Simulation summary

* Sn2ZnCdSb4 (I-4): HSE06+D3 calculated E_g^dir 0.56 eV, calculated E_g (with SOC) 0.30 eV, crystallographic density D_x 5.93 g/cm3, E_hull (compound itself excluded from the hull) 22 meV per atom
* In2Cu2Te3S (C2): HSE06 hybrid DFT calculated E_g^dir 0.99 eV
* V2O3(SeO4)2 (C2/c): HSE06 hybrid DFT calculated E_g^dir 3.80 eV
* PrP5 (P2_1/m): HSE06 hybrid DFT (remark: 4f levels left out) calculated E_g^dir 1.44 eV
* Na2ZnGeO4 (Pc): r2SCAN meta-GGA calculated E_g^dir 3.41 eV
* CdMg3Se4 (Pmn2_1): HSE06 hybrid DFT calculated E_g^dir 3.14 eV
* B4C (Cm): r2SCAN meta-GGA calculated E_g^dir 3.48 eV; vs measured: B4C (R-3m): band gap 2.09 eV (boron carbide, exact stoichiometry not stated; later revised value)
* α-GeTe (R3m): HSE06 hybrid DFT calculated E_g^dir 0.96 eV, calculated E_g (with SOC) 0.63 eV; vs measured: optical gap 0.5 eV
* NaMgBO3 (C2/c): HSE06 hybrid DFT calculated E_g^dir 5.77 eV
* GaSr2GeP (P2_1/m): HSE06 hybrid DFT calculated E_g^dir 0.88 eV
* SnAg2BaSe4 (Ama2): HSE06 hybrid DFT calculated E_g^dir 1.76 eV
* AgPS3 (C2/m): HSE06 hybrid DFT calculated E_g^dir 2.67 eV
* La3Si6N11 (P4bm): HSE06 hybrid DFT calculated E_g^dir 4.28 eV
* RbBi4Se7 (C2/m): HSE06 hybrid DFT calculated E_g^dir 1.44 eV
* ZnCu2GeSe4 (I-4): HSE06 hybrid DFT calculated E_g^dir 1.05 eV; vs measured: band gap 1.38 eV (powder, diffuse reflectance)
* Sn2O3 (R-3): HSE06 hybrid DFT calculated E_g^dir 3.49 eV, calculated E_g (with SOC) 3.26 eV